Computed values

[DFT (PBEsol)] intermetallic Li2TlIn [#225]: ω_ln = 8.0 meV, clean-limit London penetration depth = 31 nm, intrinsic coherence length ξ_0 = 503 nm, relative width of the superconducting gap distribution on the Fermi surface = 26 %, λ⟨ω²⟩ = 157 meV²
[r2SCAN meta-GGA] NaLaNi3As3O [#129]: volume per atom = 16.8 Å^3/atom
[r2SCAN+rVV10] Ge2SiH [P-1]: density = 4.02 g/cm^3, cohesion energy = 3.79 eV per atom
[r2SCAN meta-GGA] SrAs2O6 [#162]: formation energy per atom = -1.93 eV per atom
[r2SCAN+rVV10, averaged at 300 K] cesium nickel iodide (CsNiI3) [#194]: ⟨m_h*⟩ = 2.29 mₑ
[HSE06 hybrid DFT] lanthanum oxytelluride [#139]: calculated VBM–CBM gap = 2.82 eV
[r2SCAN meta-GGA] CaSiB [#194]: density = 2.75 g/cm^3, cohesion energy = 4.74 eV per atom, density of states at the Fermi energy = 0.299 per eV per atom
[DFT (PBEsol)] intermetallic NaRhSn [#62]: density = 6.62 g/cm^3, density of states at the Fermi energy = 0.41 per eV per atom
[r2SCAN meta-GGA] BaScO2(OH) [#26]: calculated VBM–CBM gap = 4.10 eV
[r2SCAN meta-GGA] sodium magnesium aluminum phosphide (NaMg4AlP4) [#12], spin polarization neglected: formation energy per atom = -0.77 eV per atom
[r2SCAN meta-GGA] iridium(VI) oxide [#167]: formation energy per atom = -0.61 eV per atom
[r2SCAN meta-GGA] magnesium cadmium molybdenum oxide (Mg2CdMoO6) [#146]: volume per atom = 11.1 Å^3/atom
[HSE06 hybrid DFT] Cd4ZnTe5 [I-4]: calculated minimum direct band gap = 1.69 eV [measured: Cd4ZnTe5 (alloy, F-43m): band gap = 1.57 eV (300 K, optical transmission cut-on)]
[r2SCAN meta-GGA] niobium rhodium germanide (NbRhGe) [#216]: formation energy per atom = -0.67 eV per atom
[r2SCAN meta-GGA] Ti2CN [#166]: bulk modulus (K) = 281 GPa, rigidity modulus = 208 GPa, elastic modulus = 501 GPa [measured: Ti2CN (alloy, Fm-3m): Young's modulus = 430 GPa (sound velocity)]
[r2SCAN meta-GGA] intermetallic Sr2RhAu [#225]: formation energy per atom = -0.41 eV per atom
[Boltzmann equation in PET-MAD (on a structure that the potential relaxed and DFT didn't)] strontium tantalum sulfide (SrTa2S4) [#25], temperature: 300: average κ_L at 300 K (MLIP, BTE) = 7.00 W/m-K, phonon thermal conductivity in the direction of highest conductivity at 300 K from Boltzmann transport calculations with an ML potential = 10.10 W/m-K, LTC in the most thermally resistive direction at 300 K from the phonon Boltzmann equation with MLIP force constants = 3.70 W/m-K, κ_L anisotropy (max/min) at 300 K from the phonon BTE with an ML potential = 2.77, average isotopically pure lattice thermal conductivity at 300 K (BTE, machine-learning potential) = 7.10 W/m-K, mean ratio of phonon linewidth to phonon frequency at 300 K from the Boltzmann equation with MLIP force constants = 0.9 %
[r2SCAN meta-GGA] Cs2ZrSeCl4 [#99] (remark: without LO-TO splitting): maximum zone-center phonon frequency (no LO-TO splitting) = 282 cm^-1
[r2SCAN meta-GGA] sodium platinum sulfide (Na2PtS2) [#36]: density = 5.07 g/cm^3, energy relative to competing phases = -30 meV atom⁻¹, cohesion energy = 3.78 eV per atom
[r2SCAN+rVV10] CdBeGeSe4 [#82]: volume per atom = 23.9 Å^3/atom
[r2SCAN+rVV10] TaNiTe5 [Cmcm]: formation energy per atom = -0.33 eV per atom
[r2SCAN+rVV10] strontium hexaborate [#1]: formation energy per atom = -2.71 eV per atom
[r2SCAN meta-GGA] half-Heusler NbCoSb: solar absorptivity of a planar surface = 53 %, localized surface plasmon resonance quality factor −ε_1/ε_2 at 250 nm = 0.13, reflectance at 250 nm = 46 %, visible light transmission (VLT) at 10 nm film thickness = 12 %, variation of reflectance R with polarisation at 250 nm = 0 points, ratio of the two largest principal plasma energies (smaller/larger) = 1
[r2SCAN meta-GGA] In3AlSe5S [Pm]: volume per atom = 26.7 Å^3/atom
[r2SCAN meta-GGA] Lu2PtN2 [I4/mmm]: net magnetic moment μ = 0.00 μ_B/atom
[DFT (PBE)] calcium ytterbium aluminum hydride (Ca2YbAl2H2) [#139]: net magnetic moment μ = 0.00 μ_B/atom
[r2SCAN+rVV10] RbNaHfO3 [Cmcm]: formation energy per atom = -2.78 eV per atom
[HSE06 hybrid DFT] Ba2RhPaO6 [Fm-3m]: calculated minimum direct band gap = 3.86 eV
[a calculation of effective masses (r2SCAN on HSE06's structure, without spin-orbit coupling)] potassium copper oxide (KCuO) [#63]: smallest principal effective mass of holes = 0.34 mₑ, splitting between the top two valence bands at the VBM = 0.30 eV, smallest splitting between the lowest and next conduction bands near the conduction band minimum = 0.53 eV, minimum VB1–VB2 splitting over states near the VBM = 0.21 eV
[r2SCAN+rVV10] cesium lithium gold iodide (Cs3LiAuI5) [#1]: net magnetic moment μ = 0.00 μ_B/atom
[HSE06 hybrid DFT] calcium diazide [#68]: calculated minimum direct band gap = 4.36 eV
[DFT (PBEsol)] ScRh6Ir [Fm-3m], wavelength: 633, thickness: 10: minimum plasma energy over polarizations = 6.99 eV, reflectance at 633 nm = 79 %, localized surface plasmon resonance quality factor −ε_1/ε_2 at 633 nm = 1.05, perceptual lightness L* = 90, CIE a* = -2, CIELAB yellow-blue coordinate b* = 8